MVS gives Sc₂S₂BrI (Pmm2, No. 25) a theoretical band gap of 2.27 eV. HSE06 predicts that Ca₂PF (Pmmn, No. 59) has a theoretical band gap of 1.90 eV. When Bi2OS2 (P4/nmm) is measured, the optical gap is 0.99 eV (from a Tauc plot that assumes a direct transition, at an unstated temperature, by diffuse reflectance, on a powder). HSE06+D3 gives Bi₂OS₂ (P4/nmm, No. 129) (under +2.25% shear between [001] and [100]) a theoretical band gap of 1.20 eV. HISS predicts that In₅PAs₂Sb₂ (C2/m, No. 12) (under +2.25% shear between [001] and [010]) has a theoretical band gap of 0.00 eV. B1WC predicts that SnSi₇ (Pmm2, No. 25) has a theoretical band gap of 0.96 eV. GAM predicts that SnPd₅Se₂ (I4/mmm, No. 139) (-3% (001) biaxial strain) has a theoretical band gap of 0.00 eV. PBEsol+DMFT gives Al₃PtCo₂ (P4/mmm, No. 123) a theoretical band gap of 0.00 eV. PBEsol+DMFT gives Ir2CoNi (C2/m) (-0.75% uniaxial strain along [100]) a theoretical band gap of 0.00 eV. SOGGA predicts that In₂Ti₄CO (P3̄m1, No. 164) has a theoretical band gap of 0.00 eV. HSE06 predicts that BAl4Sb5 (I-4) has a theoretical band gap of 1.58 eV. Experiment gives unstrained NiSi (Pnma) a band gap of 0 eV (a metal, no gap). PBEsol predicts that B20 nickel monosilicide (under biaxial strain of -3% in the (001) plane, other dimensions fixed) has a theoretical band gap of 0.00 eV. HSE06 gives InCuZr (P6₃mc, No. 186) a theoretical band gap of 0.00 eV. HSE06 gives SbRhF₆ (R3̄, No. 148) a theoretical band gap of 3.31 eV. PBE0@PBE gives β-NaS (P63/mmc) (+1% biaxial strain in the (0001) plane) a theoretical band gap of 3.13 eV. PBEsol+DMFT predicts that PdHfGe (P6₃mc, No. 186) has a theoretical band gap of 0.00 eV. SCAN predicts that AlNi₂Mo (P6₃/mmc, No. 194) has a theoretical band gap of 0.00 eV. HSE12s predicts that AgLa₅ (P4/mmm, No. 123) has a theoretical band gap of 0.00 eV. HISS gives In₂Ge₂S₇ (C2/m, No. 12) (remark: doubtful: it relaxed to a cell whose proportions differ from the given one's by over 8%) a theoretical band gap of 1.71 eV. In the lab, Ga0.2In0.8P (alloy, F-43m) shows a band gap of 1.54 eV (single crystal, 300 K, direct, absorption). BLYP predicts that GaIn₄P₅ (I4̄, No. 82) has a theoretical band gap of 0.68 eV. B3PW91 gives enargite-type copper thiophosphate (+1.6% (001) biaxial strain) a theoretical band gap of 2.58 eV. HSE06 predicts that Rb₂SiP₂ (Ibam, No. 72) has a theoretical band gap of 1.96 eV. r²SCAN+D3(BJ)-ATM predicts that KBrF (I4/mmm, No. 139) has a theoretical band gap of 2.24 eV. In experiments on CoFe (phase not stated), the band gap is 0 eV (metallic, no gap). HSE06 predicts that CoFe (Amm2, No. 38) (remark: doubtful: it relaxed to a cell whose proportions differ from the given one's by over 8%) has a theoretical band gap of 0.00 eV. GW (G0W0@PBEsol) gives VF5 (P4/n) (at 3 GPa) a theoretical band gap of 7.15 eV. r²SCAN+SOC gives AuTiB (Cmcm, No. 63) a theoretical band gap of 0.00 eV. HSE06 predicts that BaCuSnGe2 (I4mm) has a theoretical band gap of 0.00 eV. MS-B86bl gives Mg₄AsPN₆ (Cm, No. 8) a theoretical band gap of 3.25 eV. HSE06 gives HgCd₂MgSe₄ (I4̄2m, No. 121) (under biaxial strain of +2.4% in the (001) plane, other dimensions fixed) a theoretical band gap of 1.38 eV. LDA gives Ti₃Te₅Se (R3, No. 146) a theoretical band gap of 0.00 eV. HSE06 predicts that RuMoV₂ (P4/mmm, No. 123) has a theoretical band gap of 0.00 eV. r²SCAN predicts that CaH₂CdO₂Cl₂ (P3m1, No. 156) has a theoretical band gap of 3.92 eV. HISS+SOC gives Cu2HgTiSSe3 (Cm) (+3% shear strain between [001] and [010]) a theoretical band gap of 1.40 eV.